Computed values

formula	symmetry	case	expt.	functional	remark	result
Sc₄CaSrO₈	F4̄3m	(110) in-plane biaxial strain of +2.25%, no out-of-plane cell relaxation	-	LDA	-	calculated smallest direct gap 3.749 eV
α-V₂Zn₂O₇	-	-	-	LDA+U	-	calculated smallest direct gap 2.944 eV
FrInO2	I-42d	+2% uniaxial strain along [100]	-	DD-r²SCANH	-	calculated smallest direct gap 4.200 eV
MoBr₆	R3̄	at 8 GPa	-	HSE06	-	calculated smallest direct gap 0.215 eV
GaCd₂AgTe₄	I4̄2m	-0.5% equibiaxial strain in (001)	-	DD-r²SCANH	-	calculated smallest direct gap 1.548 eV
Sb₂SO₆	C2/c	-2.25% equibiaxial strain in (010)	-	mBEEF	-	calculated smallest direct gap 3.695 eV
GeSiC2	P-4m2	at 5 GPa	-	HSE06	-	calculated smallest direct gap 2.669 eV
LiZnP	F-43m	-	-	HSE06@PBE	-	calculated smallest direct gap 2.624 eV
Sc2TeSe3	P1	-4.5% biaxial strain in the (010) plane	-	HSE06	-	calculated smallest direct gap 1.059 eV
InS	Pnnm	-0.5% equibiaxial strain in (001)	unstrained InS (orthorhombic, Pnnm): smallest direct gap 2.58 eV (single crystal, 10 K, optical absorption)	B1WC	-	calculated smallest direct gap 2.565 eV
BCl	P4₂/nmc	-	-	HSE06+D3	-	calculated smallest direct gap 4.380 eV
ZrAs2O6F2	P-3m1	at 6 GPa	-	GW (G0W0 from HSE06)	-	calculated smallest direct gap 6.982 eV
GaInO₃	Cmc2₁	+0.75% strain applied along the [100] axis	unstrained GaInO3 (β-Ga2O3 type, C2/m): band gap 3.3 eV (approximate)	HSE06+D3(BJ)	-	calculated smallest direct gap 3.454 eV; energy relative to the unstrained cell 0.447 meV/atom; uniaxial stress, positive in tension 1.551 GPa
K6O2S	P-31m	at 3 GPa	-	WC	-	calculated smallest direct gap 1.169 eV
Mg₃HgSe₃Te	P3m1	+2.4% equibiaxial strain in (112̄0)	-	PBEsol+D3	-	calculated smallest direct gap 0.548 eV
Bi₃Ba₆IBr₂	C2/m	cell parameters taken from Sr₆Bi₃IBr₂	-	HSE06	-	calculated smallest direct gap 1.169 eV
Sn₂PtCdO₆	Cmmm	uniaxial strain ∥ [001]: +1.5%, transverse dimensions constant	-	HSE06	doubtful	calculated smallest direct gap 1.402 eV
AlGaCu₂OSe₃	P1	cell parameters taken from Cu₂InAlOSe₃	-	evGW0@r²SCAN	-	calculated smallest direct gap 1.308 eV
ZnHg₂Be₂S₅	I4̄m2	-1.2% strain applied along the [110] axis	-	DD-PBE0	-	calculated smallest direct gap 2.023 eV
TlY₂CsS₄	P6̄m2	-	-	PBEsol	-	calculated smallest direct gap 2.429 eV
BaZnS2O8	R-3	-	-	HSE06	-	calculated smallest direct gap 7.585 eV
Mg₄GeSiO₈	P3m1	cell parameters taken from Mg₄SnSiO₈	-	HSE06	-	calculated smallest direct gap 5.503 eV
GaO	Imm2	+1% uniaxial strain along [010]	-	BLYP	-	calculated smallest direct gap 1.524 eV
Hf3Ge3N8	R-3m	-3% biaxial strain in the (11-20) plane	-	HSE06	-	calculated smallest direct gap 2.717 eV
Pt₃Ti₂ZrSi₃	P3m1	-	-	HSE06	-	calculated smallest direct gap 2.214 eV
vacancy-ordered double perovskite SnRb₂Cl₆	Fm3̄m	-1% strain applied along the [001] axis	unstrained SnRb2Cl6 (Fm-3m): optical gap 4.42 eV (powder, diffuse reflectance)	r2SCAN	-	calculated smallest direct gap 3.026 eV
Zn₄SSe₃	P4̄3m	at 2 GPa	-	DD-r²SCANH	-	calculated smallest direct gap 3.001 eV
Ge₂SiN₄	R3m	-	-	HSEsol	-	calculated smallest direct gap 3.171 eV
TiZnO₃	Cmc2₁	-1.5% strain applied along the [010] axis	unstrained TiZnO3 (R-3): band gap 3.06 eV	DD-RSH-CAM	-	calculated smallest direct gap 5.397 eV
LiYCl4	C2/m	+2% uniaxial strain along [010], other dimensions held	-	r²SCAN+D3(BJ)-ATM	-	calculated smallest direct gap 4.403 eV
spinel Al₂MgSe₄	-	-	-	HSE06	-	calculated smallest direct gap 2.670 eV
Be₄CdS₂Se₃	Imm2	-1.5% strain applied along the [010] axis	-	CAM-B3LYP	-	calculated smallest direct gap 5.936 eV